{"compound": "HfVS4 (hafnium vanadium sulfide)", "system": "2D sheet, in-plane uniaxial ε = -0.8%, ⊥ shortest lattice translation", "method": "PBEsol", "magnetization M [μB per atom]": 0.17}
{"compound": "disilver carbonate", "space_group": "C2/m", "method": "RPBE", "calculated band-gap energy [eV]": 0.75, "measured": "Ag2CO3 (P21/m): optical gap = 2.36 eV (from a Tauc plot for an indirect gap, at an unstated temperature, by diffuse reflectance, on a powder)"}
{"compound": "KCsTeCl6", "space_group": "F-43m", "system": "(111) biaxial strain, ε = +4.5%", "method": "PET-MAD-S 1.6 (machine-learned potential)", "strain energy [meV per atom]": 7.947, "average in-plane stress (tensile positive) [GPa]": 0.790}
{"compound": "CaCeCoO4 (calcium cerium cobalt oxide)", "space_group": "Aem2", "method": "PBEsol", "magnetization M [μB per atom]": 0.13}
{"compound": "GeSb2S4", "system": "2D sheet, biaxial in-plane strain ε = +1%", "method": "PBEsol", "remark": "doubtful", "mean normal membrane stress (tension positive) [N/m]": 1.045}
{"compound": "GeSi2O6", "space_group": "C2", "system": "+1.5% (100) biaxial strain, out-of-plane dimension fixed", "method": "HSE06@PBE", "calculated band-gap energy [eV]": 6.25}
{"compound": "stannic sulfide", "system": "2D sheet", "method": "PBE", "conduction band minimum below the vacuum level [eV]": 5.24}
{"compound": "silicon tetrahydride", "space_group": "Cmcm", "method": "r2SCAN+rVV10", "remark": "doubtful: it includes the strain energy of another functional's geometry", "ΔE_f [eV/atom]": 0.47}
{"compound": "ordered Hf0.25Ti0.75O2", "space_group": "Cm", "method": "MACE-MPA-0+D3(BJ) (machine-learned potential)", "ΔE_f [eV/atom]": -3.33}
{"compound": "ordered Mg0.5Zn0.5Co2O4", "space_group": "F-43m", "method": "PBEsol", "ΔE_f [eV/atom]": -1.42}
{"compound": "TiMoRu3Ir3", "space_group": "P4mm", "system": "on the lattice of TiMoRu3Ni3", "method": "rSCAN", "density of electronic states g(E) within roughly 0.2 eV on either side of the Fermi level [states/eV per atom]": 0.684}
{"compound": "Ga4TeSeS2", "space_group": "P3m1", "method": "r2SCAN+D3(BJ)", "ΔE_f [eV/atom]": -0.64}